Computed values

Crystal & Symmetry & System & Theory & Result & observed \\
\hline
rock-salt GaN & Fm-3m & -4.5% (001) biaxial strain, out-of-plane dimension fixed & DFT-LDA & lowest zone-center optical phonon frequency (negative if imaginary) 167.8 cm-1 & - \\
CuCrS2 & R3m & - & PW91 & mean atomic volume 16.7 Å^3/atom & volume 16.20 Å³/atom (4 K, diffraction) \\
Cr3NiB2C & Cmcm & - & GGA-PBE & largest on-site spin moment 0.000 μ_B & - \\
SnBiSbSe4 & - & isolated sheet & HSE06@PBE & calculated bandgap 0.69 eV & - \\